Computed values

CaLi2O2 (P-3m1, trigonal); DD-RSH-CAM; calculated E_gap: 8.50 eV
wurtzite magnesium telluride; DD-RSH-CAM with spin-orbit coupling; calculated E_gap: 3.79 eV; vs experiment: band gap = 3.49 eV (β, wurtzite, direct)
SnMnCu2O4 (P2/m, monoclinic); HSE06; calculated E_gap: 1.60 eV
tetragonal thallium indium diselenide; HSE06; calculated E_gap: 1.10 eV; vs experiment: band gap = 1.21 eV (single crystal, indirect)
GeSi2N4 (Cc, monoclinic); HSE06; calculated E_gap: 5.24 eV
selenium dioxide (SeO2) (P41212, tetragonal); r2SCAN+rVV10; calculated E_gap: 3.03 eV
tetragonal zircon BiVO4 (I41/amd); HSE06; calculated E_gap: 3.74 eV
Si16BC14N (P1, triclinic); an optimally tuned hybrid; calculated E_gap: 1.50 eV
W2SeS3 (P-6m2); r2SCAN+D4; calculated E_gap: 1.06 eV
BaSrSiO3(CN2) (R3c); PBE0; calculated E_gap: 5.50 eV
RuSe2 (Pa-3); HSE06; calculated E_gap: 1.26 eV; vs experiment: band gap = 0.76 eV (single crystal, optical absorption)
Li7N2H (R-3m, rhombohedral); HSE06; calculated E_gap: 1.64 eV
hexagonal perovskite Nb4Ba5O15; DD-r2SCANH with spin-orbit coupling; calculated E_gap: 4.89 eV; vs experiment: band gap = 3.59 eV (powder, UV-vis diffuse reflectance)
ordered Na0.5Li0.5SnBr1.5Cl1.5 (R3, rhombohedral); DD-r2SCANH with spin-orbit coupling; calculated E_gap: 4.89 eV
Ni10Si2AsO16 (R-3m, rhombohedral); r2SCAN+U; calculated E_gap: 0.00 eV
gallium nitride (GaN) (Pm-3n, cubic); GW (G0W0@r2SCAN); calculated E_gap: 3.09 eV; vs experiment: GaN (2H, P63mc): band gap = 3.4 eV